crystal & symmetry & functional & result & lab value \\
\hline
YbFe4Ge2 & P42/mnm & r2SCAN & volume per atom 15.2 A^3/atom & volume = 14.47 Å³/atom (diffraction) \\
triclinic Li₂AgHgF₆ & P1 & r2SCAN & density of states effective mass for electrons 10 mₑ; conduction-band effective DOS at room temperature 8e+20 cm⁻³; energy separation to the next conduction band of the same spin 1.44 eV; hole mass 4.7 mₑ; density of states effective mass of holes 5.3 mₑ; effective density of states in the valence band at room temperature 3.1e+20 cm⁻³ & - \\
tetragonal Cs₂NbSBr₅ & I4mm & r²SCAN+rVV10 & density of states effective mass for electrons 2.4 mₑ; conduction-band effective DOS at room temperature 9.2e+19 cm⁻³; gap to the next-higher conduction band 0.70 eV; hole mass 1.9 mₑ; density of states effective mass of holes 4.0 mₑ; effective density of states in the valence band at room temperature 2e+20 cm⁻³ & - \\
rhombohedral FeScIn₂O₆ & R3 & HSE06 & calculated E_g^dir 4.02 eV & - \\
CsNa2CeI6 & R3 & r²SCAN+U shifted to the HSE06 gap & long-wavelength index of refraction 1.74; high-frequency dielectric constant 3.04; refractive index at 589 nm 1.78; long-wavelength Δn 0.003; Δn(589 nm) 0.003; constringence 32 & - \\
orthorhombic LaMg₁₀Pd₂ & Fmmm & r2SCAN & density of states at the Fermi level 0.49 per eV per atom & - \\
orthorhombic PH₂F₃ & Cmc2₁ & r²SCAN+rVV10 shifted to the HSE06 gap & long-wavelength index of refraction 1.44; high-frequency dielectric constant 2.08; refractive index at 589 nm 1.45; long-wavelength Δn 0.037; Δn(589 nm) 0.037; constringence 90 & - \\
rhombohedral SrCa₂Cu₂Ge₂ & R3̄m & r2SCAN & modulus of rigidity 28.4 GPa; E 69.1 GPa; Poisson's ratio (μ) 0.22; theoretical density 4.44 g/cc; bulk modulus B 35.3 GPa; universal elastic anisotropy (A_U) 1.5 & - \\
monoclinic BaTa₂N₄ & Cc & r2SCAN & E_form -1.27 eV atom⁻¹ & - \\
cubic Ni₄PtIn & F4̄3m & r²SCAN with spin–orbit coupling & spin magnetization 0.26 T & - \\
orthorhombic VMoPt₂ & Cmmm & r2SCAN & density of states at the Fermi level with spin-orbit coupling 0.79 per eV per atom & - \\
half-Heusler MnPdSb & - & r2SCAN & d ln M/d ln V 0.29; bulk modulus B 102 GPa & - \\
orthorhombic PtSi (platinum silicide) & Cmcm & r2SCAN & C11 106 GPa; C12 114 GPa; C13 100 GPa; C22 359 GPa; C23 168 GPa; C33 303 GPa & - \\
hexagonal MgRh₆Ge₄ & P6̄m2 & r2SCAN & density of states at the Fermi level 0.38 per eV per atom & - \\
tetragonal CaMg₃In₄ & P4/mmm & r2SCAN & free-carrier plasma energy without interband screening 6.96 eV; smallest principal Drude plasma energy ħω_p 6.72 eV; lowest plasmon frequency 11.37 eV; plasmonic quality factor −ε_1/ε_2 at 633 nm 1.6; total solar absorptance of an opaque surface 18 %; visible light transmission (VLT) through a 10 nm film 26 % & - \\
orthorhombic Lu₃Tl₅ & Cmcm & r2SCAN & occupation n_6p per Tl atom 2.0; occupied Tl 6p band center relative to the Fermi level -2.87 eV & - \\
monoclinic ZnV₃O(PO₄)₃ & P2₁/m & r²SCAN+U & magnetic moment 0.10 μB per atom & - \\
monoclinic RbScSiO₄ & P2₁/m & r2SCAN & E_form -3.06 eV atom⁻¹ & - \\
Nb3Mo7 & C2/m & r2SCAN & distance between nearest molybdenum atoms 2.75 Å; nearest-neighbour bond length d(Nb–Mo) 2.75 Å & - \\
monoclinic YMg₁₁Ni & C2/m & r2SCAN & E_form -0.03 eV atom⁻¹ & - \\
AgAuZn14 & Amm2 & r2SCAN & interband ε_2 at 0.5 eV 107; interband ε_2 at 0.75 eV 43; interband ε_2 at 1 eV 50; interband ε_2 at 1.25 eV 69; interband ε_2 at 1.5 eV 60; interband ε_2 at 2 eV 33 & - \\
orthorhombic Sc₃CuZn & Cmcm & r2SCAN & occupation n_3d per Sc atom 2.0; occupied Sc 3d band center relative to the Fermi level -1.41 eV; occupation n_3d per Cu atom 9.7; occupied Cu 3d band center relative to the Fermi level -3.23 eV; occupation n_3d per Zn atom 9.9; occupied Zn 3d band center relative to the Fermi level -7.30 eV & - \\
rhombohedral Ba₂Mg₁₇ & R3̄m & r2SCAN & volume per atom 26.6 A^3/atom & - \\
tetragonal Rb₂PtH₂ & I4/mmm & r²SCAN+rVV10 & E_form -0.35 eV atom⁻¹ & - \\
tetragonal Y₂ZrInC & P4/mmm & r2SCAN & nearest-neighbour bond length d(Zr–C) 2.31 Å; nearest-neighbour bond length d(Y–C) 2.44 Å; nearest-neighbour bond length d(Y–In) 3.36 Å & - \\
18R-zinc sulfide & - & r²SCAN shifted to the HSE06 gap & long-wavelength index of refraction 2.28; high-frequency dielectric constant 5.21; refractive index at 589 nm 2.37; long-wavelength Δn 0.006; Δn(589 nm) 0.007; constringence 20 & ZnS (phase not stated): refractive index = 2.37 (mean index), electronic permittivity = 5.13 (square of refractive index); ZnS (wurtzite, P63mc): size of the birefringence = 0.004 (single crystal, at 1400 nm) \\
rhombohedral TiMo(PO₄)₃ & R3c & r²SCAN+U & occupation n_2p per O atom 5.0; O 2p-band center vs. VBM (occupied states) -3.95 eV & - \\
tetragonal BaNiIrGe₂ & I4̄m2 & r2SCAN & 400–700 nm absorption cross section per volume of a sphere in water in the small-particle limit 21 μm²/μm³; 700–1350 nm absorption cross section per volume of a sphere in water in the small-particle limit 6.3 μm²/μm³ & - \\
orthorhombic Ca₃Mg₂Ga & Cmmm & r2SCAN & interband ε_2 at 0.5 eV 111; interband ε_2 at 0.75 eV 41; interband ε_2 at 1 eV 16; interband ε_2 at 1.25 eV 12; interband ε_2 at 1.5 eV 14; interband ε_2 at 2 eV 12 & - \\
FeH2Br5 & P21/m & r²SCAN+U+rVV10 shifted to the HSE06 gap & refractive index n at 14° from [100] (λ = 589 nm) 1.89; 589 nm refractive index for polarization 28° off the c-axis 1.96; refractive index along the b axis at 589 nm 2.08 & - \\
orthorhombic ZrTiBi & Cmcm & r2SCAN & E_form -0.26 eV atom⁻¹ & - \\
tetragonal Zr₄GaAl & P4/mcc & r2SCAN & mean Zr Bader volume 19.7 Å3; mean Ga Bader volume 22.6 Å3; mean Al Bader volume 22.8 Å3 & - \\